tetragonal HgW8 (#139) | HSE06 | cell volume per atom: 16.3 A^3/atom
orthorhombic Nb2TaSb3 (#44), at 3 GPa | HSEsol | cell volume per atom: 20.0 A^3/atom
rock-salt TaC (#225) | PBEsol | cell volume per atom: 10.9 A^3/atom [lab value: volume = 11.04 Å³/atom (diffraction)]
orthorhombic FeTiB2 (#38) | HSE06 | cell volume per atom: 9.4 A^3/atom
rhombohedral HgCd3SeTe3 (#160) | PET-OMAD-S (machine-learned potential) | cell volume per atom: 32.8 A^3/atom
hexagonal SnCuHf (#186), +2% uniaxial strain along [1-100] | MACE-MPA-0 (machine-learned potential) | cell volume per atom: 18.8 A^3/atom
rhombohedral Sn2Ge2SSe3 (#160) | r2SCAN+rVV10 | cell volume per atom: 24.3 A^3/atom
tetragonal CuAuHg2 (#123) | r2SCAN+SOC | cell volume per atom: 17.8 A^3/atom
monoclinic C2H6Zn (#14) | PET-OMat-S+D3(BJ) (machine-learned potential) | cell volume per atom: 9.7 A^3/atom
BiSb3Nb4O16 (P1) | r2SCAN | cell volume per atom: 14.0 A^3/atom
tetragonal Cu5ZnPt2 (#139) | PBEsol | cell volume per atom: 12.5 A^3/atom
Ge3PbC4 (Pm) | PBEsol | cell volume per atom: 14.7 A^3/atom
Al5P2AsN2 (I-4m2), at 6 GPa | LDA | cell volume per atom: 14.9 A^3/atom
orthorhombic Ga2Al2P3As (#42) | LDA | cell volume per atom: 20.4 A^3/atom
rhombohedral Al5W (#167) | r2SCAN | cell volume per atom: 15.1 A^3/atom
tetragonal GaCdZr4 (#97) | HSEsol+SOC | cell volume per atom: 20.9 A^3/atom
orthorhombic SnGe5Si2 (#35), +4.5% biaxial strain in the (001) plane | vdW-DF2 | cell volume per atom: 28.1 A^3/atom
Hf2TiRh (P4/mmm) | PBEsol | cell volume per atom: 17.8 A^3/atom
rhombohedral Cd3Mg2Se3Te2 (#160), -2.4% uniaxial strain along [0001] | PBEsol | cell volume per atom: 29.5 A^3/atom
In4GaSb5 (Imm2) | SOGGA11 | cell volume per atom: 34.4 A^3/atom
monoclinic SnHfSSe3 (#8) | PET-OMat-S+D3(BJ) (machine-learned potential) | cell volume per atom: 24.5 A^3/atom
PtPbF6 (R-3) | PBEsol (remark: doubtful: two programs disagree under PBEsol) | cell volume per atom: 16.3 A^3/atom
rhombohedral Al2Ga2InN5 (#160) | SevenNet-l3i5 (machine-learned potential) | cell volume per atom: 12.1 A^3/atom
tetragonal ThCs2Br5I (#107), +1.6% uniaxial strain along [100] | PBE0 | cell volume per atom: 44.4 A^3/atom
tetragonal NbNaO3 (#99) | AM05 | cell volume per atom: 12.4 A^3/atom [lab value: NbNaO3 (Pbcm): volume = 11.92 Å³/atom (diffraction)]
rhombohedral AuBa2O2Cl (#166), +2% biaxial strain in the (11-20) plane | r2SCAN | cell volume per atom: 26.5 A^3/atom
rhombohedral Co4AsP3SeS3 (#146) | PBEsol | cell volume per atom: 13.4 A^3/atom
hexagonal CdSe, -2% biaxial strain in the (10-10) plane | mBEEF | cell volume per atom: 28.7 A^3/atom [lab value: unstrained CdSe (P63mc): volume = 28.05 Å³/atom (diffraction)]
HgI2Cl (P1) | SCAN+rVV10 | cell volume per atom: 36.2 A^3/atom
TaRuP (F-43m) | LDA | cell volume per atom: 15.9 A^3/atom
CuAl3N2S2 (P-4m2) | MACE-MPA-0 (machine-learned potential) | cell volume per atom: 14.3 A^3/atom
tetragonal InCrHf2 (#123) | HSE03+SOC | cell volume per atom: 19.1 A^3/atom